Computed values

1. Y6ScGaN8 (space group P2/m): DFT-HSE06 calculated widest band gap in the vicinity of the Fermi level 1.304 eV, calculated E_gap (HOMO-LUMO) 1.304 eV
2. Li₃TaO₄ (space group C2/m), neutral Vac_O defect (next to 5 Li and 1 Ta), 48-atom supercell: r2SCAN+D3(BJ)-ATM calculated widest band gap in the vicinity of the Fermi level 2.655 eV, calculated E_gap (HOMO-LUMO) 0.356 eV [measured: undoped Li3TaO4 (alloy, Fm-3m): band gap 4.65 eV]
3. GaAl₄BN₆ (space group P3), neutral Vac_Ga defect, 72-atom supercell: GW (G₀W₀@r2SCAN) calculated widest band gap in the vicinity of the Fermi level 2.921 eV, calculated E_gap (HOMO-LUMO) 1.624 eV
4. Sr₃HfGe₂O₉ (space group P3̄m1), S_O defect (next to 1 Ge and 1 Hf), 1 of 27 replaced: r2SCANh calculated widest band gap in the vicinity of the Fermi level 3.580 eV, calculated E_gap (HOMO-LUMO) 3.580 eV
5. Rb₂PdSSe (space group Imm2), neutral Vac_Pd defect, 35-atom supercell: DFT-HSE06 (remark: doubtful: the run may have ended in a false, metastable or unconverged electronic or spin state) calculated widest band gap in the vicinity of the Fermi level 1.252 eV, calculated E_gap (HOMO-LUMO) 1.252 eV, net μ_spin per cell 2 Bohr magnetons
6. BaSe3 (space group Cmcm), P substituting for Se (5-fold site), 1 in 24: DFT-HSE06 calculated widest band gap in the vicinity of the Fermi level 1.014 eV, calculated E_gap (HOMO-LUMO) 1.014 eV, net μ_spin per cell 1 Bohr magnetons, maximum local spin moment 0.290 Bohr magnetons [measured: undoped BaSe3 (P-421m): band gap 1.6 eV (powder, optical absorption edge)]
7. Sc₂GaAl₂N₅ (space group R3̄m), neutral Al_Ga defect, 40-atom supercell: DFT-HSE06 calculated widest band gap in the vicinity of the Fermi level 2.295 eV, calculated E_gap (HOMO-LUMO) 2.295 eV
8. brownmillerite Sr2In2O5 (space group Ima2), K substituting for Sr, 12.5% K: r2SCAN+D4 (remark: doubtful: the moment doesn't fit the electron count, so bands are partly filled on this k-mesh) calculated widest band gap in the vicinity of the Fermi level 1.637 eV, calculated E_gap (HOMO-LUMO) 0.000 eV